Computed values

[r²SCAN] Zr8C2N3 (C2/m): bulk modulus B = 181 GPa
[r²SCAN] SnTlF6 (R-3): bulk modulus B = 15 GPa
[r²SCAN+rVV10] In4Pt4VTi3Li3 (R3m): bulk modulus B = 133 GPa
[r²SCAN+U] W2Sr2O7 (C2/c): bulk modulus B = 156 GPa
[r²SCAN+D4] V2Ga2PtTe7 (P63/mmc): bulk modulus B = 33 GPa
[r²SCAN] Hf3ZrC4 (R-3m): bulk modulus B = 242 GPa
[r²SCAN] SnTe (Pnma): bulk modulus B = 19 GPa; vs measured: SnTe (cubic, Fm-3m): bulk modulus 43.5 GPa (300 K)
[r²SCAN] ZrNF (P21/c): bulk modulus B = 162 GPa
[r²SCAN] Ba2OsO5 (Pnma), no spin: bulk modulus B = 96 GPa
[r²SCAN+rVV10] ZnCoS2 (P-4m2): bulk modulus B = 78 GPa
[r²SCAN] Cu3As (Pmmn): bulk modulus B = 131 GPa
[r²SCAN+rVV10] CrVO2(OH)2 (C2/m): bulk modulus B = 128 GPa
[r²SCAN+U] CrLu2SbO7 (Imma): bulk modulus B = 200 GPa
[r²SCAN] Ti5Si3 (P63/mcm): bulk modulus B = 148 GPa; vs measured: bulk modulus 140 GPa (single crystal, Hill average of elastic constants measured by resonance)
[r²SCAN] K2LaAgB2O6 (P21/c): bulk modulus B = 60 GPa
[PBEsol] Be7SnTe8 (P3m1): bulk modulus B = 56 GPa